Calculated properties

At the LAK on r2SCAN geometries level, an In atom (neighbours O at 2.06, 2.13, 2.13, 2.17 and 2.21 Å; nearest metal Zn at 2.91 Å; 6.48 Å from the defect) at an O vacancy holding one H (charge 0; as H on metal; the missing O was bonded to 1 In, 1 Ga and 1 Zn; nearest metals Zn at 1.9 Å, In at 2.3 Å, Ga at 3.2 Å, In at 3.7 Å and In at 3.8 Å) in InGaZnO4 (amorphous, low density, 5.24 g/cm³) (remark: not checked against measurements; a learned potential made the glass; it may ionize in a larger cell; the isotropic part lacks core polarization; this form is never the stable one in HSE06) shows an isotropic hyperfine constant A_iso of ¹¹⁵In of 368 MHz, a principal ¹¹⁵In hyperfine coupling constant of least magnitude of 367 MHz, an intermediate-magnitude principal value of the ¹¹⁵In hyperfine tensor of 367 MHz and a principal hyperfine parameter A_ii of ¹¹⁵In (largest in magnitude) of 369 MHz.
At the scalar-relativistic ωB97M-V level, a two-atom system of uncharged Si and Ir in free space (lowest electronic state found, classical scattering by the repulsive part of the potential, by centre-of-mass energy) (remark: not checked against measurements) shows a σ_MT(E = 100 eV) of 3.86 Å², a σ_MT(E = 300 eV) of 2.45 Å², a σ_MT(E = 1000 eV) of 1.29 Å² and a σ_MT(E = 3000 eV) of 0.656 Å².
According to r2SCAN+SOC + Boltzmann transport with a constant mean free path, HfCuSiAs (P4/nmm) (r2SCAN structure) (remark: the same calculation in r2SCAN missed its lab check; so anisotropic that a polycrystal's value can lie far from the mean) has an effective carrier density derived from the magnitude of the averaged Hall coefficient at 295 K of 1.05 ×10²² cm⁻³ and a ratio of Hall mobility to mean free path (in nm) at 295 K of 1.96 cm²/(V s).
According to RPBE//rev-vdW-DF2, CH2CH on the (111) surface of iridium precovered with 3.9 CH3C species per nm² (1.03 nm² cell) (remark: the same calculation in rev-vdW-DF2 missed its lab check on clean surfaces) has a ΔE_f [CH4(g)/H2(g) reference] of 2.53 eV.
At the optB88-vdW//rev-vdW-DF2 level, an adlayer of PhMe on Mo(110) (1.12 nm² cell) (remark: not checked against measurements) shows a ΔE_ads per adsorbate (mean, 0.9 nm^-2, negative = exothermic) of -2.39 eV, a ΔE_ads per adsorbate (mean, 1.8 nm^-2, negative = exothermic) of -2.32 eV and a ΔE_ads per adsorbate (mean, 2.7 nm^-2, negative = exothermic) of -1.80 eV.
According to GGA-PBEsol, antipolar Pbca Hf0.5Zr0.5O2 co-doped with 3.12% Gd and 3.12% Sc on the cation sublattice and charge-compensated by 1.56% vacancies on the O sublattice (stress-free, one quasi-random Hf15Zr15GdScO63 cell) (remark: not checked against measurements) has an energy referenced to the polar Pca21 structure of -11.5 meV per formula unit.
At the r2SCAN meta-GGA level, antifluorite Rh2As (remark: not checked against measurements) shows a S_h,closed/S_FS (area ratio, closed hole pockets to total Fermi surface) of 100 %.
At the DFT-LDA level, Ca-substituted perovskite SrTiO3 (4 Ca on Sr sites per 8 formula units) (one quasi-random cell, (001) film clamped to the lattice of SrMoO3, space group Pm, pseudocubic axes a ≤ b, single domain at 0 K and fixed strain) (remark: the same calculation in r2SCAN+rVV10 missed its lab check; the perovskite cell's tilts and polarity may come from its cation order; for one orientation of the dopants; the cell is polar, so this may be a frozen ferroelectric's response; omits the quantum motion that keeps real SrTiO3 non-polar) shows an out-of-plane dielectric constant between fields of ±1 MV/cm of 52.2, an out-of-plane induced polarization at 1 MV/cm of 4.54 μC cm⁻² and an electrostatic energy density stored at 1 MV/cm along the film normal of 2.27 J/cm³.
According to r2SCAN meta-GGA, slip along [0001] on the (11-20) plane of B2 Hf1 (#191) (between atomic planes 1.57 Å apart) (remark: not checked against measurements) has a γ_us (normal relaxation only) of 3542 mJ/m², a fractional slip displacement at the energy maximum, relaxed only along the plane normal of 0.37 and a peak restoring shear stress from the GSFE curve, normal-only relaxation of 48.95 GPa.
According to LAK on r2SCAN geometries, a Ga atom (bonded to 4 O; 3.74 Å from the defect) at interstitial H (charge -1; as a hydroxyl; nearest metals Ga at 2.3 Å, Zn at 2.4 Å, Ga at 2.7 Å, Ga at 2.8 Å and Zn at 2.9 Å) in amorphous oxide of Ga and Zn in the atomic ratio 1:2 (remark: such values missed their lab check; a learned potential made the glass; metals trap two of the electrons, and in HSE06 such forms are almost never as stable as charge +1) has a ⁷¹Ga quadrupole coupling constant (C_Q) of 15.6 MHz.
At the transition-state theory on r2SCAN+rVV10 level, (2,4-dimethylpentadienyl)(ethylcyclopentadienyl)ruthenium adsorbed on a full inhibitor layer of ethanol (bound by EtOH → C2H5O* + ½ H2; 6.7 per nm²) on clean (100) surface of TiN (1.78 nm² cell, gas at 10 Pa) (remark: not checked against measurements; with estimated vibrations) shows a common logarithm of the fraction of sites occupied by the intact molecule at equilibrium at 250 °C, disregarding reactions of -10.6.
At the binary-encounter-Bethe (BEB) theory on Hartree-Fock orbitals with an ωB97M-V threshold level, gaseous AlF2(NH2) (name: amidodifluoroaluminium) (remark: not checked against measurements) shows a total electron-impact ionization cross section at the peak of 6.41 Å² and a position of the maximum in the electron ionisation cross-section of 98 eV.
At the ωB97M-V/SMD//B3LYP-D4 level, the first transition state (TS1) for breaking the Si-N bond of the Si3N4 model cluster Si(NH2)2F-NHSiH3 with H2PO4⁻(aq) (3 further explicit waters, etchant at 1 mol/L, associative path; at this point: Si-O forms and H transfer) shows a WBI(Si–N_leaving) of 0.81, an intrinsic atomic orbital (IAO) charge on the Si center of 1.83 e, an IAO atomic charge on the departing N atom of -1.18 e and a WBI of the forming Si–O bond of 0.19.
According to PBEsol on r2SCAN+rVV10 geometries, anatase TiO2 with 4 Ga for Ti and 4 Sb for Ti in 8 formula units (lowest arrangement found, stress-free, space group P2/c, the ideal anatase cell's axes a ≤ b) (remark: not checked against measurements) has an average gallium Born charge along a of 3.64 e, a site-averaged b-axis Born effective charge of gallium of 3.64 e, a mean Born effective charge Z*_cc of Ga of 3.24 e, an average antimony Born charge along a of 4.51 e, a site-averaged b-axis Born effective charge of antimony of 4.51 e and a mean Born effective charge Z*_cc of Sb of 4.79 e.
At the ωB97X-D3(BJ) level, gaseous MnBr(CO) (name: bromo(carbonyl)manganese) shows a distance between the manganese and bromine atoms of 2.334 angstrom, a distance between the manganese and carbon atoms of 1.928 angstrom and an angle subtended at Mn by Br and C of 180 deg.
At the r2SCAN+rVV10//rev-vdW-DF2 level, B33 ZrAl shows a ΔE_f of -0.53 eV/atom. In experiments on ZrAl (Cmcm), the formation enthalpy is -106 kJ/mol (Knudsen effusion).
At the ωB97M-V//ωB97X-D3(BJ) level, gaseous CrF5⁺ (singlet, in loosely held pieces, cation of: chromium pentafluoride) (remark: a ground state's spin is unsure; spin-contaminated) shows an E(triplet) − E(singlet) of 0.00 eV.
At the r2SCAN meta-GGA level, an O atom (bonded to 2 In and 2 Ga; to 1 In, 2 Ga and 1 Zn without the defect; 3.84 Å from the defect) at interstitial H (charge -1; as a hydroxyl; nearest metals Ga at 2.3 Å, In at 2.4 Å, In at 2.6 Å, Zn at 2.7 Å and In at 2.9 Å) in amorphous phase of In-Ga-Zn-O with 2:1:2 cation stoichiometry (remark: such values missed their lab check; a learned potential made the glass; metals trap two of the electrons, and in HSE06 such forms are almost never as stable as charge +1) shows a C_Q(¹⁷O) of -3.14 MHz and a quadrupolar asymmetry of 0.72.
At the HSE06 (partly with r2SCAN force constants) + T-matrix and Boltzmann transport level, the nitrogen monovacancy (V_N) in c-BN (charge +1, no free-carrier scattering, 1e20 defects/cm³) (remark: the same calculation in r2SCAN missed its lab check on dopants that give free carriers; the defect's scattering is probably a little low; from a small supercell, whose images affect the defect strongly; a lower structure may have been missed; this charge state may not be the stable one) shows a mean defect scattering rate of 3 THz phonons of 0.20 ns⁻¹, a mean defect scattering rate of 4 THz phonons of 0.68 ns⁻¹, a mean defect scattering rate of 6 THz phonons of 4.3 ns⁻¹, a mean defect scattering rate of 8 THz phonons of 21 ns⁻¹, a mean defect scattering rate of 12 THz phonons of 240 ns⁻¹ and a mean defect scattering rate of 16 THz phonons of 130 ns⁻¹.
At the transition-state theory on r2SCAN+rVV10 level, the reaction Si-O + NH3 → Si-NH2 + H-O of one molecule with one Si-O bond in organosilicate glass (SiCOH) with one methyl group to three Si (modelled as Si30C10O55H30) (at one 1.62 Å bond picked for a low transition state, with the attacked Si bonded to 4 O, and the leaving O to 2 Si at an angle of 122° to the bond) (remark: not checked against measurements; the glass is a bond-switching model; the starting state may be no true minimum; no tunnelling or back reaction) shows a pre-exponential factor including the ZPE term at 25 °C (log10 of the value in s⁻¹) of 12.0, a common logarithm of the rate constant in s⁻¹ at T = 400 °C, given a molecule neighboring the bond of 2.4, a pre-exponential factor including the ZPE term at 400 °C (log10 of the value in s⁻¹) of 11.0, a common logarithm of the rate constant in s⁻¹ at T = 900 °C, given a molecule neighboring the bond of 5.7 and a pre-exponential factor including the ZPE term at 900 °C (log10 of the value in s⁻¹) of 10.6.
At the ωB97M-V/SMD//B3LYP-D4 with no outer waters level, [VOCl2(OH)2]²⁻(aq) (trigonal bipyramidal, doublet) shows an IAO partial charge of V of 1.30 e, a mean IAO partial charge on the Cl ligands of -0.70 e, an average OH ligand charge (IAO) of -0.60 e, an intrinsic atomic orbital (IAO) partial charge of the oxo ligand of -0.71 e, a max q_IAO(H) of 0.368 e and an integrated spin density on V of 1.10.
According to transition-state theory on r2SCAN+rVV10, an isolated aluminum adatom at an A step on Al(111) (remark: this method missed its lab check on barriers; the prefactor is assumed, and may be tenfold off; only a scale, as the barrier is under 3 kT) has an exchange rate per path for step descent at 25 °C of 7.7e+11 s⁻¹, an exchange rate per path for step descent at 100 °C of 9.7e+11 s⁻¹, an exchange rate per path for step descent at 250 °C of 1.3e+12 s⁻¹ and an exchange rate per path for step descent at 400 °C of 1.5e+12 s⁻¹.
According to LAK on r2SCAN geometries, a Ga atom (neighbours O at 1.84, 1.85 and 1.91 Å; nearest metal Zn at 2.71 Å; 1.87 Å from the defect) with the most spin in its sphere at an O vacancy (charge +1; the missing O was bonded to 2 In and 1 Ga; nearest metals Ga at 1.9 Å, In at 2.2 Å, In at 2.3 Å, Zn at 2.9 Å and In at 3.7 Å) in amorphous phase of In-Ga-Zn-O with 1:2:1 cation stoichiometry (remark: not checked against measurements; a learned potential made the glass; the isotropic part lacks core polarization; this form is never the stable one in HSE06) has a Fermi contact term of the ⁶⁹Ga nucleus of 1658 MHz, a ⁶⁹Ga hyperfine tensor eigenvalue closest to zero of 1596 MHz, a gallium-69 principal hyperfine parameter A of intermediate magnitude of 1599 MHz and a principal value of A(⁶⁹Ga) with the largest magnitude of 1781 MHz.
According to binary-encounter-Bethe (BEB) theory on Hartree-Fock orbitals with an ωB97M-V threshold, gaseous MoMe2 (name: dimethylmolybdenum) (remark: not checked against measurements; Hartree-Fock's electronic state may differ from DFT's) has an ionization rate constant K_iz for Maxwellian electrons at T_e = 2 eV of 6.9e-16 m³/s, an ionization rate constant K_iz for Maxwellian electrons at T_e = 3 eV of 4.2e-15 m³/s, an ionization rate constant K_iz for Maxwellian electrons at T_e = 5 eV of 2.2e-14 m³/s and an ionization rate constant K_iz for Maxwellian electrons at T_e = 10 eV of 9.8e-14 m³/s.
At the rev-vdW-DF2 level, SiH3CH3 adsorbed on Si-terminated IrSi(011) (axes b < a < c) precovered with 3.2 (Cp) per nm² (1.57 nm² cell) (remark: this method missed its lab check on clean surfaces) shows an adsorption energy E_ads (negative = bound) of -0.31 eV.
According to ωB97X-D3(BJ), gaseous La(CF3)2⁺ (singlet, rearranged, cation of: bis(trifluoromethyl)lanthanum) has a Hirshfeld charge of the lanthanum atom of 1.12 e.
At the B2GP-PLYP-D3(BJ)//ωB97X-D3(BJ) level, the Cl-loss channel forming BOCl⁻ in DEA to gaseous BOCl2 (remark: not checked against measurements) shows a 0 K thermochemical limit for the reaction of 0.83 eV.
At the RPBE level, a single Au adatom at a square-microfacet (A-type) step on the Co(0001) surface (remark: the same calculation in r2SCAN+rVV10 missed its lab check on metal adatoms) shows a step-foot adsorption energy, E_ads = E(slab+atom) − E(slab) − E(atom) of -3.046 eV.
According to DFT-LDA, polar o-HfO2 co-doped on the cation sublattice with Y (12.5%) and Nb (12.5%) (stress-free, one quasi-random Hf24Y4Nb4O64 cell, uniform polarization reversal with oxygen crossing the cation planes, through Pbcm) (remark: the same calculation in r2SCAN+rVV10 missed its lab check; real films switch at far lower fields) has an intrinsic coercive field from the maximum slope of the switching path, forward of 17.7 MV/cm and a theoretical intrinsic coercivity from the steepest slope of the polarization-reversal path, backward of 18.3 MV/cm.
At the r2SCAN+rVV10 level, the reaction HfCp(NMe2)3 → Hf(C5H5)(NMe2)2* + NMe2* (HfCp(NMe2)3 = (cyclopentadienyl)tris(dimethylamido)hafnium) at a full inhibitor layer of hexanethiol (bound by HexSH → C6H13S* + ½ H2; 5.7 per nm²) on clean Ru(0001) (1.57 nm² cell) (remark: not checked against measurements; a structure isn't fully relaxed; a surface atom is drawn up, over an unknown barrier; from a constrained structure, not a true saddle; the inhibitors move aside, over an unknown barrier) shows a transition-state level, with the zero of energy at the separated reactants of 6.84 eV, an activation barrier from the adsorbed state of 7.32 eV and a change in transition-state energy due to the inhibitor (inhibited − uninhibited, most favorable site on each) of 9.33 eV.
According to LAK on r2SCAN geometries, an O atom (neighbours Ga at 1.86 Å (which has 3 O), Zn at 1.95 Å (4 O), Zn at 1.95 Å (4 O); 3.2 Å from the defect) at an O vacancy (charge +1; the missing O was bonded to 1 In, 1 Ga and 2 Zn; nearest metals Ga at 1.8 Å, Zn at 2.0 Å, In at 2.5 Å, Zn at 2.6 Å and Ga at 3.2 Å) in amorphous phase of In-Ga-Zn-O with 1:1:4 cation stoichiometry (remark: not checked against measurements; a learned potential made the glass; this form is never the stable one in HSE06) has an A_iso(¹⁷O) of -46.5 MHz, a smallest-magnitude principal value of the ¹⁷O hyperfine tensor of -34.6 MHz, an intermediate-magnitude ¹⁷O A-tensor principal component of -34.9 MHz and a ¹⁷O hyperfine tensor eigenvalue of greatest magnitude of -69.9 MHz.
According to RPBE, the coincidence interface of Ir(111) with Ti(0001) (matched at 16:13 surface cells, rotated by 13.9°, Ti strained by 2.7% and 2.7%) (remark: the same calculation in r2SCAN missed its lab check; an idealized interface; the interface's composition is only metastable) has a thermodynamic work of adhesion of 4.88 J/m^2.